## Cs3GaO3 (P21/c)
r2SCAN results
mass density: 5.17 g/cm³
energy above the convex hull of competing phases: -87 meV/atom
cohesive energy: 3.62 eV/atom

## ordered Cd0.5Zn0.5As2 (P21/c), (100) surface
r2SCAN results
γ_surf: 0.36 J/m²

## Ge2La2Te (R-3m)
r²SCAN+rVV10 results
average volume per atom: 27.9 Å^3/atom

## CoSSb (Pbca), temperature: 300
Boltzmann equation in r²SCAN results
orientation-averaged phonon thermal conductivity at 300 K from r²SCAN Boltzmann transport calculations: 15.38 W/(m·K)
minimum principal component of κ_ph(300 K) from the BTE at the r²SCAN level: 12.69 W/(m·K)
κ_ph anisotropy ratio (max/min, 300 K, r2SCAN-BTE): 1.38
mean phonon Γ/ω at 300 K (r2SCAN BTE): 0.37 %
fractional contribution of intermode tunnelling to κ_ph at T = 300 K from the phonon Boltzmann equation in r2SCAN: 0.80 %
expt.: thermal conductivity 7.86 W/(m K) (polycrystal, 98% dense, 300 K, laser flash with DSC heat capacity)

## Hf3SiO8 (C2)
r2SCAN results
formation energy from the elements: -3.57 eV/atom

## ordered Hf0.5Ti0.5N (R-3m)
PBEsol results
shear modulus G: 179 GPa
Young's modulus: 444 GPa

## ordered Mg0.375Cd0.625Se2 (R-3), temperature: 600, bands: hse06, carriers: holes, doping: 19
AMSET without the carriers' screening of phonons (r²SCAN's bands fitted to HSE06's, with spin-orbit coupling) results
S (AMSET, p = 10¹⁹ cm⁻³, T = 600 K): 465 uV/K
maximum p-type power factor at 600 K from AMSET: 17.5 μW/(cm K²)
maximum p-type power factor along the best axis at 600 K from AMSET: 17.6 μW/(cm K²)
p-type power factor anisotropy at 600 K (AMSET, best-axis peak over worst-axis value at the same doping): 1.0
peak p-type ZT at 600 K with an assumed lattice thermal conductivity: 0.71

## BaNi3O6 (C2/m)
r2SCAN results
shear modulus G: 50 GPa
Young's modulus: 131 GPa

## BaLaNiNbO6 (P21/m)
r²SCAN+U results
mass density: 6.59 g/cm³
energy above the convex hull of competing phases: 57 meV/atom

## As6Ba11InSb3 (Iba2)
r2SCAN results
bulk modulus B_0: 27 GPa

## O9Ta2Ti2 (Pmmn)
HSE06 results
calculated E_gap: 4.68 eV

## sulvanite (Cu3S4V), temperature: 300
Boltzmann equation in r²SCAN+rVV10 results
mean phonon thermal conductivity κ_ph at 300 K calculated using r2SCAN with van der Waals corrections: 10.8 W/(m·K)
minimum principal component of κ_ph(300 K) from the BTE at the r²SCAN level: 10.84 W/(m·K)
κ_ph anisotropy ratio (max/min, 300 K, r2SCAN-BTE): 1.00
mean phonon Γ/ω at 300 K (r2SCAN BTE): 1.40 %
fractional contribution of intermode tunnelling to κ_ph at T = 300 K from the phonon Boltzmann equation in r2SCAN: 1.00 %

## BaLa2WO7 (P21/c)
DD-r²SCANH with spin-orbit coupling results
minimum direct energy gap less the fundamental gap with the dielectric-dependent hybrid DD-r²SCANH: 0.02 eV

## Si12C13P (I-4), (120) surface
r2SCAN results
γ_surf: 3.34 J/m²

## Bi2Mg3 (P42/nmc)
r2SCAN results
formation energy from the elements: -0.32 eV/atom
expt.: Bi2Mg3 (P-3m1): formation enthalpy -126.8 kJ/mol

## NNbO3Ti (P21)
r2SCAN results
mass density: 5.50 g/cm³
energy above the convex hull of competing phases: 69 meV/atom
cohesive energy: 6.66 eV/atom